Simulation summary

crystal, symmetry, system, method, remark, result, observed
W3NbS3Se5, No. 6, +1.2% (001) biaxial strain, GFN1-xTB (tight binding), -, DOS within ~0.4 eV of EF 0.294 states/eV per atom; energy relative to the unstrained structure 3.026 meV/atom; average in-plane stress (tensile positive) 2.161 GPa, -
W3MoGeSi7, Cm, +2.4% biaxial strain in the (001) plane, r2SCAN, doubtful, energy relative to the unstrained structure 24.29 meV/atom, -
Sr2BiTaO6 (strontium bismuth tantalum oxide), No. 38, +2% (010) biaxial strain, PBEsol, -, a 8.337 angstrom; unit cell dimension b 6.064 angstrom; lattice parameter c 6.652 angstrom; ρ 6.529 g/cm3; ⟨dNN⟩ 2.080 angstrom; minimum distance from Bi to its nearest neighbors 2.182 angstrom, -
cubic Al3Ti, -, -, PET-MAD-S 1.6 (machine-learned potential), -, ΔEf -0.41 eV atom⁻¹, "Al3Ti (DO22, I4/mmm): formation enthalpy -146.4 kJ/mol (298 K)"
Mn2Ba2Sb2O, No. 194, +1% (0001) biaxial strain, MACE-MPA-0 (machine-learned potential), -, energy relative to the unstrained structure 1.455 meV/atom; average in-plane stress (tensile positive) 0.799 GPa, -
CsPbBr3 (cesium lead bromide), No. 38, +2.4% uniaxial deformation along [010], HSE06@PBE, -, calculated band gap 2.40 eV, -
GaN (gallium nitride), -, -, r2SCANh, -, calculated band gap 3.07 eV, band gap 3.5 eV (bulk)
Pb2HfZrO6 (lead hafnium zirconium oxide), No. 160, -, HSE06@PBE, "doubtful: the step to a band edge, which was taken from another method's bands, may not hold here", calculated Eg^dir 4.500 eV, -
Rb2TeO3, No. 12, +2% (010) biaxial strain, HSE06@PBE, -, calculated Eg^dir 5.004 eV, -
CdMg2O3 (cadmium magnesium oxide), No. 156, -, PBE, -, mean atomic volume 13.7 Å3/atom, -
HfZr4N5 (hafnium zirconium nitride), No. 12, sheared by +4.5% between the [010] and [100] axes, r2SCAN, -, DOS within ~0.2 eV of EF 0.325 states/eV per atom; energy relative to the unstrained structure 15.61 meV/atom; shear stress τ 9.339 GPa, -
Pd2BaPAs, No. 123, +3% (001) biaxial strain, PBEsol, -, mean atomic volume 21.4 Å3/atom, -
Ga2MgGeN4, No. 82, -, GLLB-SC, -, hole eff. mass (directional harmonic avg.) 0.609 m_0, -
Sn5CdO6 (tin cadmium oxide), No. 25, -0.5% (001) biaxial strain, PBE+D3(BJ), -, energy relative to the unstrained structure 0.493 meV/atom; average in-plane stress (tensile positive) -0.772 GPa, -
Ba3HfSn2O9 (barium hafnium tin oxide), No. 65, -, PBE, -, conduction-band effective mass 0.27 m_0, -
LiBiO2 (lithium bismuth oxide), No. 99, +3% (100) biaxial strain, vdW-DF2, -, mean atomic volume 16.2 Å3/atom, unstrained LiBiO2 (Ibam): volume 14.51 Å³/atom (diffraction)
ZrMoSe2Te2, -, sheet, LDA, -, magnetic moment 0.00 μB per atom, -
CsVMo2O8 (cesium vanadium molybdenum oxide), No. 164, -, r2SCAN, -, ρ 3.712 g/cm3; ⟨dNN⟩ 1.906 angstrom; a 5.712 angstrom; lattice parameter c 7.977 angstrom; mean distance between the vanadium site and the 6 closest atoms 1.964 angstrom, "a = 5.662, c = 7.976 Å (diffraction)"
Sc2InAlN4 (scandium indium aluminum nitride), No. 8, -, AM05, -, mean atomic volume 10.9 Å3/atom, -
AgCuAl2 intermetallic, No. 187, -1.5% (0001) biaxial strain, EAM (force field), doubtful: it relaxed to a cell whose proportions differ from the given one's by over 8%, frequency of the lowest Γ-point optical mode (negative values denote imaginary frequencies) 54.93 1/cm, -
Hg5Se4Te, No. 119, +1% uniaxial deformation along [001], MACE-MPA-0 (machine-learned potential), -, mean atomic volume 32.3 Å3/atom, -
MoS2 (molybdenum sulfide), -, "sheet, uniaxially strained in-plane by +0.8%, normal to a shortest lattice vector", PBEsol, without LO-TO splitting, highest Γ-point phonon frequency 471 1/cm, -
Ag2CuAl2 intermetallic, No. 71, +1% (001) biaxial strain, PET-MAD-S 1.6 (machine-learned potential), -, energy relative to the unstrained structure 1.365 meV/atom; average in-plane stress (tensile positive) 1.425 GPa, -
Sc2YGa3N6 (scandium yttrium gallium nitride), No. 6, -, PBEsol, -, mean atomic volume 10.9 Å3/atom, -
Mn3S4 (manganese sulfide), No. 227, -, HSE06, not the ground state, largest local magnetic moment (spin contribution) 4.383 Bohr magnetons, -
Cu3Co, P4/mmm, -, PBE, -, DOS within ~0.2 eV of EF 0.884 states/eV per atom; average Fermi velocity 3.053 10⁵ m/s; spin polarization near the Fermi level -63.96 %; largest local magnetic moment (spin contribution) 1.570 Bohr magnetons, -
SbI3, -, "sheet, -1.6% biaxial strain in its plane", GLLB-SC, -, calculated band gap 3.49 eV, -
TaWSe2Te2, P-6m2, -2% uniaxial strain along [1-100], optB88-vdW, -, DOS within ~0.2 eV of EF 0.534 states/eV per atom; energy relative to the unstrained structure 4.037 meV/atom; uniaxial stress (tension positive) -2.644 GPa, -
Fe2Pt3, R-3m, -0.5% biaxial strain in the (0001) plane, EAM (force field), -, energy relative to the unstrained structure 0.751 meV/atom; average in-plane stress (tensile positive) -1.760 GPa, -
CdPtAgGa intermetallic, No. 216, -, MACE-MPA-0 (machine-learned potential), without LO-TO splitting, highest Γ-point phonon frequency 148 1/cm, -
K2IBr, No. 123, -, LAK, -, ΔEf -1.95 eV atom⁻¹, -
HfO2, Pca21, -, BLYP, -, energy relative to the fluorite phase -77.00 meV/atom, -